Simulation summary

rhombohedral Bi2Se3 (R-3m), -4.5% uniaxial strain along [0001], other dimensions held by PET-OMAD-S+D3(BJ) (machine-learned potential) (remark: without LO-TO splitting) → highest Γ-point phonon frequency 190 1/cm [observed: unstrained Bi2Se3 (rhombohedral alpha, R-3m): highest zone-centre phonon = 172 cm⁻¹ (single crystal, Raman spectroscopy)]
LaYSc2Au4Al4 (C2/m), on the lattice of LaYSc2Au4Ga4 by PET-OMAD-S (machine-learned potential) (remark: without LO-TO splitting) → highest Γ-point phonon frequency 335 1/cm
AuCu₄ (I4/m) by PET-OMat-S (machine-learned potential) (remark: without LO-TO splitting) → highest Γ-point phonon frequency 201 1/cm
Pb₂Si (Imma) by MACE-MPA-0 (machine-learned potential) (remark: without LO-TO splitting) → highest Γ-point phonon frequency 441 1/cm
Cu₂InAlSeS₃ (P1) by PET-OMAD-S+D3(BJ) (machine-learned potential) (remark: without LO-TO splitting) → highest Γ-point phonon frequency 433 1/cm
K₂ThCu₂S₄ (C2/m), under an applied pressure of 6 GPa by r2SCAN (remark: without LO-TO splitting) → highest Γ-point phonon frequency 338 1/cm
CsRb3Cu2O4 (Amm2) by r2SCAN (remark: without LO-TO splitting) → highest Γ-point phonon frequency 776 1/cm
ordered CdS₀.₅Se₀.₅ (P-4m2) by Stillinger-Weber (force field) (remark: without LO-TO splitting) → highest Γ-point phonon frequency 375 1/cm
Li₂BeZnSb₂ (P-4m2) by PET-OMat-S (machine-learned potential) (remark: without LO-TO splitting) → highest Γ-point phonon frequency 394 1/cm
inverse Heusler Fe₂CoGa by HSE06 (remark: doubtful: the run may have ended in a false, metastable or unconverged electronic or spin state; without LO-TO splitting) → highest Γ-point phonon frequency 444 1/cm
ZnBiBr (Cmcm) by r2SCAN+D3(BJ) (remark: without LO-TO splitting) → highest Γ-point phonon frequency 191 1/cm
V₂W (I4/mmm) by HISS (remark: without LO-TO splitting) → highest Γ-point phonon frequency 277 1/cm
Au4SnSiBi4 (Pm), +1.5% biaxial strain in the (001) plane, other dimensions held by PET-MAD-S 1.6 (machine-learned potential) (remark: without LO-TO splitting) → highest Γ-point phonon frequency 316 1/cm
ordered Ge₀.₅Si₀.₅C (P-6m2) by GFN1-xTB (tight binding) (remark: doubtful: it relaxed to a cell whose proportions differ from the given one's by over 8%; without LO-TO splitting) → highest Γ-point phonon frequency 882 1/cm
Pd₂Ag₃ (R-3m) by EAM (force field) (remark: without LO-TO splitting) → highest Γ-point phonon frequency 186 1/cm
YPt₂Cu (I4/mmm) by PBEsol (remark: without LO-TO splitting) → highest Γ-point phonon frequency 203 1/cm
Hf₅Ag (P4/mmm) by HSE06 (remark: without LO-TO splitting) → highest Γ-point phonon frequency 145 1/cm
Ca₂Pd₂CoNiP₄ (C222) by PET-OMat-S (machine-learned potential) (remark: without LO-TO splitting) → highest Γ-point phonon frequency 385 1/cm
B2 FeSi, +1% isotropic strain within the (110) plane by LDA (remark: without LO-TO splitting) → highest Γ-point phonon frequency 345 1/cm [observed: unstrained FeSi (cubic B20, P213): highest zone-centre phonon = 454 cm⁻¹ (single crystal, 4 K, far-infrared reflectivity)]
ordered InP₀.₄Sb₀.₆ (I-4m2) by MACE-MPA-0 (machine-learned potential) (remark: without LO-TO splitting) → highest Γ-point phonon frequency 275 1/cm
famatinite In₀.₂₅Ga₀.₇₅As by PBEsol (remark: without LO-TO splitting) → highest Γ-point phonon frequency 263 1/cm
Ga₃P₂As (Imm2) by PBEsol (remark: without LO-TO splitting) → highest Γ-point phonon frequency 369 1/cm
IrRhAgGa (F-43m) by HSE06 (remark: without LO-TO splitting) → highest Γ-point phonon frequency 222 1/cm
Rb2ZrCl2Br4 (C2/m), on the lattice of Rb2TiCl2Br4 by PBEsol (remark: without LO-TO splitting) → highest Γ-point phonon frequency 312 1/cm
MgCdCu₄O₆ (Pmm2) by r2SCAN (remark: without LO-TO splitting) → highest Γ-point phonon frequency 575 1/cm
Mn₂GaC (P6₃/mmc), at the lattice parameters of Mo₂GaC by PET-OMat-S (machine-learned potential) (remark: without LO-TO splitting) → highest Γ-point phonon frequency 530 1/cm
CdSnS2 (C2/m), +1.2% biaxial strain in the (001) plane by PBEsol (remark: without LO-TO splitting) → highest Γ-point phonon frequency 240 1/cm
Zr4W (I4/m) by HSE06 (remark: without LO-TO splitting) → highest Γ-point phonon frequency 201 1/cm
ordered PtCd₀.₅Zn₀.₅ (Pmmm) by HSE06 (remark: without LO-TO splitting) → highest Γ-point phonon frequency 187 1/cm
In2PdNi (P4/mmm) by HISS (remark: without LO-TO splitting) → highest Γ-point phonon frequency 194 1/cm
Sn₃CSi (R3m) by SevenNet-l3i5 (machine-learned potential) (remark: without LO-TO splitting) → highest Γ-point phonon frequency 824 1/cm
VPd2Zn (P4/mmm) by HSE06 (remark: without LO-TO splitting) → highest Γ-point phonon frequency 271 1/cm